DFT results

Formula & Symmetry & Case & measured & Functional & Remark & Result \\
\hline
NbSe$_{4}$W & Cm, no. 8 & - & - & rev-vdW-DF2 & - & calculated band gap 0.00 eV \\
Cu$_{3}$NiPt$_{2}$ & Cm, no. 8 & biaxial ε$_{∥}$ = -3%, (001) plane & - & DFT-PBEsol & - & maximum first-shell bond length around nickel 3.016 Å; strain component in the direction normal to (001) 2.585 % \\
HgO & P3221 & - & - & SevenNet-l3i5 (machine-learned potential) & doubtful: it includes the strain energy of another functional's geometry & total-energy difference E − E_Pnma 4.54 meV/atom \\
B2AsSb & R3m & +1% uniaxial strain along [0001] & - & HSEsol & - & calculated direct band gap 2.296 eV \\
W3ReS4Se4 & P3m1 & +2% biaxial strain in the (0001) plane & - & PBE+D3(BJ) & - & volume 18.9 Å³ per atom \\
51R-SiC & R3m & +1% biaxial strain in the (0001) plane & unstrained SiC (51-layer polytype, R3m): volume = 10.34 Å³/atom (diffraction) & DFT-PBEsol & - & volume 10.5 Å³ per atom \\
SnMoS4 & P-6m2 & - & - & PBE+D3(BJ) & without LO-TO splitting & ω$_{max}$(Γ) 426 cm⁻¹ \\
Ca2BiTaO6 & P4/mmm & - & - & DFT-r2SCAN & - & density 6.326 g/cc; average distance from each atom to its closest neighbor 2.209 Å; lattice parameter a 4.206 Å; cell length c 8.399 Å; average nearest-neighbor distance at the 12-coordinate Ca site 2.977 Å \\
Al$_{3}$N$_{6}$NbZr$_{2}$ & P3m1, no. 156 & - & - & DFT-r2SCAN & - & DOS within ~0.4 eV of E$_{F}$ 0.180 states/eV per atom \\
AlAs$_{2}$Ga$_{2}$N & P3m1, no. 156 & - & - & MACE-MPA-0 (machine-learned potential) & - & ΔE$_{f}$ -0.31 eV per atom \\
C$_{3}$Ge$_{5}$ & P$\bar{4}$3m, no. 215 & - & - & PET-OMat-S (machine-learned potential) & without LO-TO splitting & ω$_{max}$(Γ) 596 cm⁻¹ \\
WMoS2Te2 & - & sheet, +2% biaxial strain in its plane & - & DFT (LDA) & - & electron affinity (EA) 4.39 eV \\
ordered WS$_{0.25}$Te$_{1.75}$ & Pm, no. 6 & - & - & DFT (LDA) & - & calculated band gap 0.60 eV \\
calcium titanium trioxide (CaTiO$_{3}$) & Pm$\bar{3}$m, no. 221 & with the lattice vectors of SrTiO$_{3}$ & unstrained CaTiO3 (Pnma): electronic permittivity = 6 (from n squared) & DFT-PBEsol & - & min. optical phonon freq. at Γ (imag. as negative) -165.8 cm⁻¹; mean electronic dielectric constant ε$_{∞}$ 6.360 \\
Al$_{9}$Pt$_{2}$ & P2$_{1}$/c, no. 14 & biaxial ε$_{∥}$ = +2.25%, (001) plane & - & PET-OMat-S (machine-learned potential) & - & energy difference ΔE with respect to the unstrained lattice 10.12 meV/atom; average in-plane stress (σ$_{xx}$ + σ$_{yy}$)/2 (tensile > 0) 4.181 GPa \\
BiZr & P6$_{3}$/mmc, no. 194 & - & BiZr (Cmcm): volume = 24.80 Å³/atom (293 K, diffraction) & DFT (LDA) & - & volume 25.4 Å³ per atom \\
BiF$_{4}$Li & R$\bar{3}$m, no. 166 & - & - & HSE06@PBE & - & calculated direct band gap 5.855 eV \\
B$_{2}$Fe$_{3}$Ni & Cmcm, no. 63 & biaxial ε$_{∥}$ = +2%, (001) plane & - & rSCAN & - & magnetic moment 1.23 Bohr magnetons per atom \\
Cd$_{5}$PbTe$_{6}$ & C2/m, no. 12 & - & - & PET-MAD-S 1.6 (machine-learned potential) & - & min. optical phonon freq. at Γ (imag. as negative) 19.15 cm⁻¹ \\
B$_{2}$FePd & Amm2, no. 38 & biaxial ε$_{∥}$ = +2.4%, (001) plane & - & DFT-PBE & - & magnetic moment 0.36 Bohr magnetons per atom \\
W2SeO9 & P4/mmm & at 1.5 GPa & - & PW91 & doubtful & DOS within ~0.4 eV of E$_{F}$ 0.302 states/eV per atom \\
MgCdZn8O10 & P3m1 & -1% uniaxial strain along [1-100] & - & DFT-PBEsol & - & lattice parameter a 3.245 Å; cell length c 26.59 Å; density 5.573 g/cc; average distance from each atom to its closest neighbor 1.980 Å; shortest O nearest-neighbour distance 1.948 Å; maximum first-shell bond length around oxygen 2.211 Å \\
B1 cadmium(II) selenide & - & - & CdSe (P63mc): volume = 28.05 Å³/atom (diffraction) & DFT-PBEsol & - & volume 22.2 Å³ per atom \\
Cd$_{2}$O$_{3}$SZn$_{2}$ & P4/mmm, no. 123 & - & - & DFT-PBEsol & doubtful & DOS within ~0.2 eV of E$_{F}$ 0.110 states/eV per atom \\